DFT results

Crystal; Space group; Case; Method; Remark; Result; lab value
KTaO3; Pm-3m; -; GGA-PBE; -; lattice constant a 4.024 Å; a = 3.99 Å (cubic perovskite)
bismite (bismuth oxide); -; (010) face, 8.1 Å film; MACE-MPA-0 (machine-learned potential); -; E_surf 0.30 J/m²; -
Al6Ag(11-20); No. 148; 3.8 Å film; DFT-LDA; -; work function 4.46 eV; -
Fe2PtPd; P4/mmm; (110) surface, 3.8 Å film; EAM (force field); -; E_surf 2.24 J/m²; -
In5As3Sb2; No. 8; -; revTPSS; -; calculated bandgap 0.00 eV; InAs0.6Sb0.4 (random alloy without CuPt ordering, F-43m): band gap = 0.12 eV (film, 13 K, photoluminescence)
sodium bismuth sulfide; No. 166; neutral sodium vacancy (V_Na), 28-atom cell; GGA-PBE; doubtful; "net spin magnetisation per cell 0.430 μ_B; highest spin moment of any atom 0.020 μ_B"; -
NiFe2B3; No. 63; manganese substitutional on iron (Mn_Fe) (site 1 of 2), 12.5% Mn; GGA-PBEsol; -; "lattice constant a 2.862 Å; lattice parameter b 22.03 Å; lattice parameter c 2.957 Å; ⟨dNN⟩ (dopant site, 7-fold coordination) 2.112 Å; relative change in volume per atom 0.377 %"; -
HgCd2ZnO4; P3m1; (11-20) surface, 8.7 Å film; GGA-PBEsol; -; electron affinity 5.12 eV; -
3R-MoSSe; R3m; sheet, 3 layers; PBE+D3(BJ); -; energy of cleavage 0.65 J/m²; -
TiHfSi2; No. 26; tantalum substitutional on titanium (Ta_Ti), 12.5% Ta; GGA-PBE; -; "lattice constant a 3.720 Å; lattice parameter b 5.145 Å; lattice parameter c 6.743 Å; ⟨dNN⟩ (dopant site, 7-fold coordination) 2.714 Å; relative change in volume per atom -0.018 %"; -
K2ClBr; No. 166; -; PBE+D4; -; calculated direct gap Eg,dir 4.493 eV; -
PtSeS; -; isolated sheet; LAK; -; electron affinity 4.53 eV; -